[GGA-PBEsol] Pb5Se4Te in I4/mmm: energy of formation = -0.5 eV/atom
[GGA-PBEsol] Sc2AgCu2 in I4/mmm: energy of formation = -0.3 eV/atom
[r2SCAN+rVV10] FePb2C6N6 in P-3: energy of formation = 0.1 eV/atom
[r2SCAN+SOC] LaPd5Al4 in P4/mmm, #123: energy of formation = -0.8 eV/atom
[GGA-PBEsol] Ta3Co5 in Cmmm, #65: energy of formation = -0.2 eV/atom
[r²SCAN] LaFI2 in R3m, #160 (remark: doubtful: it includes the strain energy of another functional's geometry): energy of formation = -2.8 eV/atom
[r²SCAN] TaRh in Pmma, #51: energy of formation = -0.5 eV/atom
[GGA-PBEsol] Pd2NCl in P-6m2, #187 (remark: doubtful: it includes the strain energy of another functional's geometry): energy of formation = 0.7 eV/atom
[r²SCAN] SrLaF5 in C2/c: energy of formation = -4.4 eV/atom
[GGA-PBEsol] WCoGe in Pnma: energy of formation = -0.1 eV/atom
[optB88-vdW] CaAgF4 in I4/mcm, #140: energy of formation = -2.8 eV/atom
[r2SCAN+SOC] La3CP in Cmcm, #63: energy of formation = -0.8 eV/atom
[GGA-PBEsol] CrPt7 in Fm-3m, #225: energy of formation = -0.1 eV/atom
[GGA-PBEsol] Fe2Pt2CoNi2 in C2/m, #12: energy of formation = -0.1 eV/atom
[HSE06] RhPtAg2Al4 in P4mm, #99: energy of formation = -0.6 eV/atom
[r²SCAN] L12 TiPd3 in Pm-3m: energy of formation = -0.7 eV/atom; vs lab value: TiPd3 (P63/mmc): formation enthalpy = -260 kJ/mol (powder, direct synthesis calorimetry)
[r²SCAN] HfTi3SiC2 in Cmcm, #63: energy of formation = -0.9 eV/atom
[rSCAN] magnesium sesquicarbide in C2/m, #12: energy of formation = 0.0 eV/atom; vs lab value: Mg2C3 (Pnnm): formation enthalpy = 80 kJ/mol (298 K)
[PET-OMat-S (machine-learned potential)] Pb3Cd2Se2Te3 in R3m: energy of formation = -0.4 eV/atom
[RPA@r2SCAN] CsCl-type LaIn in Pm-3m: energy of formation = -0.6 eV/atom
[SevenNet-0 (machine-learned potential)] Li2CaNb2O7 in I4/mmm, #139: energy of formation = -2.6 eV/atom
[WC] RhCu3Al6 in P3m1, #156 (remark: doubtful: it includes the strain energy of another functional's geometry): energy of formation = -0.4 eV/atom
[N12] In3GaAs2Sb2 in Pmm2, #25: energy of formation = -0.1 eV/atom
[GGA-PBEsol] lithium orthoantimonate in P-43n, #218: energy of formation = -1.7 eV/atom